Task: estimate the HSE06 result for an ultrathin sheet of GeBiSbTe4.
Answer: theoretical minimum direct band gap 0.813 eV

Task: estimate the HSE06 result for the scandium gold germanide ScAuGe (space group F-43m).
Answer: theoretical minimum direct band gap 1.070 eV

Task: estimate the LDA result for Ge5SiN8 (space group Pm).
Answer: theoretical minimum direct band gap 2.558 eV

Q: What does HSE06 give for SiO2 (space group I4_1/amd) (pressurized to 9 GPa)?
A: The theoretical minimum direct band gap is 9.574 eV.
When SiO2 (P42/mnm) at ambient pressure is measured, the optical gap is 8.75 eV (single crystal, 290 K, optical absorption threshold).

Task: estimate the PBE0@PBE result for LiBS2 (space group R3m) (pressurized to 2 GPa).
Answer: theoretical minimum direct band gap 2.964 eV

Q: What does LDA give for ScGe2SbTe5 (space group P3m1) (-1.6% uniaxial strain along [1-100])?
A: The theoretical minimum direct band gap is 0.341 eV.

Q: What does mBJ give for Y2Sc3N5 (space group C2/m) (+3% biaxial strain in the (100) plane)?
A: The theoretical minimum direct band gap is 1.607 eV.

Task: estimate the HSE06@PBE result for the tungsten molybdenum oxide WMoO6 (space group Imma) (under biaxial strain of -1.5% in the (001) plane).
Answer: theoretical minimum direct band gap 1.783 eV